Calculated properties

Compound & Symmetry & System & Theory & Volume [Å³ per atom] & lab value \\
\hline
MgPb$_{2}$SnSeS$_{3}$ & No. 6 & - & HSE & 25.0 & - \\
YRuGeSi$_{2}$ & No. 42 & - & r²SCAN & 17.6 & - \\
ordered Cs$_{2}$NaP$_{0.5}$As$_{0.5}$ & No. 187 & - & GGA-PBEsol & 37.9 & - \\
AlB2-type ZrB2 & P6/mmm & - & rev-vdW-DF2 & 10.2 & volume = 10.18 Å³/atom (diffraction) \\
LuScAu$_{2}$O$_{6}$ & No. 10 & ε$_{biax}$ = +1.5% in the (100) plane & PET-MAD-S 1.6 (machine-learned potential) & 13.8 & - \\
TiInSeS & No. 160 & - & r²SCAN & 22.1 & - \\
Sr$_{2}$Cu$_{2}$ZrSe$_{5}$ & No. 12 & - & MACE-MPA-0 (machine-learned potential) & 23.9 & - \\
AgMnInTe$_{3}$ & No. 1 & ε$_{biax}$ = +3% in the (100) plane & GGA-PBEsol & 32.2 & - \\
Ra$_{2}$YMoO$_{6}$ & No. 225 & ε$_{biax}$ = -1.5% in the (001) plane & r²SCAN & 14.9 & - \\
ordered GaTe$_{0.25}$Se$_{0.25}$S$_{0.5}$ & No. 8 & - & PET-OMat-S+D3(BJ) (machine-learned potential) & 24.7 & - \\
Pb2ZnSeS2 & C2/c & - & HSE & 24.6 & - \\
BaPtSi3 & I4mm & - & MACE-MPA-0 (machine-learned potential) & 20.0 & - \\
MgP & I4/mmm & - & GGA-PBEsol & 24.1 & - \\
Hf$_{2}$RuAl$_{3}$ & No. 166 & - & PET-OMAD-S (machine-learned potential) & 16.4 & - \\
TiSTe & No. 187 & P = 3 GPa & DFT-LDA & 19.6 & - \\
PdNi$_{3}$Si$_{4}$ & No. 38 & ε$_{biax}$ = +1% in the (100) plane & r²SCAN+rVV10 & 12.1 & - \\
LiSi$_{2}$P$_{3}$ & No. 44 & - & r²SCAN-L & 18.8 & - \\
Zn$_{7}$S$_{4}$TeSe$_{2}$ & No. 8 & - & r²SCAN & 21.6 & - \\
MgAuPtAl & No. 216 & - & GGA-PBEsol & 15.5 & - \\
SrLa$_{2}$S$_{2}$H$_{4}$ & No. 139 & - & r²SCAN+D3(BJ)-ATM & 17.4 & - \\
Ga$_{5}$AlN$_{6}$ & No. 156 & - & PET-OMAD-S+D3(BJ) (machine-learned potential) & 11.0 & - \\
TiVWCo & No. 44 & - & r²SCAN+rVV10 & 13.5 & - \\
Rh$_{2}$Cu$_{3}$ & No. 166 & ε$_{biax}$ = +1.5% in the (0001) plane & r²SCAN+SOC & 12.8 & - \\
Ga2AlN3 & P3m1 & - & GGA-PBEsol & 11.1 & - \\